Calculated properties

## Er5Ir2O12 (space group C2/m, monoclinic)
r2SCAN results
enthalpy of formation: -2.9 eV per atom

## Cu2CdSiTeS3 (space group Cm, monoclinic)
r2SCAN results
r2SCAN λep at a hole doping of 0.05 h⁺/atom: 0.141
r2SCAN ωln for hole doping of 0.05 per atom: 15.1 meV
anisotropic Tc at a doping of 0.05 holes per atom (r2SCAN): 0.0 K
SC transition temperature (r2SCAN, hole-doped, 0.05 h⁺/atom): 0.0 K

## β1-PdZn
r2SCAN results
average volume per atom: 14 Å3/atom
lab value: volume = 14.06 Å³/atom (diffraction)

## WZnAl2 (space group I4/mmm, tetragonal)
Eliashberg theory (on r2SCAN's linear response, with PBEsol's spin-orbit correction) results
linear specific heat coefficient γel (r2SCAN, incl. any SOC correction): 0.65 mJ/(mol K²)
anisotropic Eliashberg Tc (r2SCAN, with any spin-orbit correction): 0.0 K
EPC constant λ (r2SCAN, SOC-corrected where applicable): 0.06
r2SCAN-based isotropic Migdal–Eliashberg critical temperature corrected for spin-orbit interaction where applicable: 0.0 K
λ⟨ω²⟩: 45.8 meV²
logarithmic moment ω_log of the Eliashberg spectral function at the r2SCAN level, after any spin-orbit correction: 21.2 meV

## Ca3GeO (space group Pnma, orthorhombic), (010)-oriented surface
r2SCAN results
remark: may be polar
E_surf: 1.1 J m-2

## MnFe5Al6 (space group P4/mmm)
r2SCAN, with independent particles results
film extinction coefficient at 193 nm: 2.53
refractive index n of the film at 193 nm: 1.66
thickness needed to block 193 nm light to OD 3: 42 nm

## La4SnTe3 (space group I4/mmm)
r2SCAN+rVV10 results
spectral width of the hyperbolic region: 0.00 eV
CIE 1976 a,b chroma: 7
color coordinate L*: 63
a*: 0.00
yellowness (b*): 7
lowest plasma energy ħω_p over all polarisations: 3.40 eV

## TiV2O4 (space group Fd-3m, cubic), (311)-oriented surface
r2SCAN+rVV10 results
remark: may be polar
E_surf: 1.8 J m-2

## Ca4SnS5 (space group I4/mmm, tetragonal)
HSE06 results
calculated band gap Eg: 0.8 eV

## Sc2GeTe4 (space group R-3m, rhombohedral)
MPB, on r2SCAN with the gap of HSE06 results
remark: the shortest wavelength that was tried
shortest wavelength with anomalous dispersion in a waveguide: 1031 nm

## CaCd(CO3)2 (space group R-3, rhombohedral), (10-14)-oriented surface
r2SCAN results
E_surf: 0.5 J m-2

## WRu7 (space group P-6m2)
r2SCAN results
shear modulus G: 199 GPa
Young's modulus: 498 GPa

## La3Al11 (space group Immm)
r2SCAN results
average volume per atom: 21 Å3/atom

## cubic Sc2O3 (space group Ia-3)
HSE06, on the structure from r2SCAN results
high-frequency dielectric constant (HSE06): 3.93
lab value: electronic permittivity = 4 (square of refractive index)

## Sr8Bi4H2O (space group I4/mmm)
HSE06 results
calculated band gap Eg: 1.5 eV

## strontium pyroniobate (Sr2Nb2O7) (space group Cmcm, orthorhombic)
r2SCANh results
calculated direct gap Eg^dir: 3.68 eV
calculated Eg (with SOC): 3.67 eV
ρ: 5.14 g/cm³
energy above the convex hull of competing phases: -6 meV per atom
lab value: Sr2Nb2O7 (Cmc21): density = 5.1 g/cm³ (X-ray density); Sr2Nb2O7 (layered perovskite, Cmc21): band gap = 3.9 eV; Sr2Nb2O7 (phase not stated): band gap = 3.9 eV (indirect, with tail to 3.4 eV, photoelectrolysis quantum efficiency)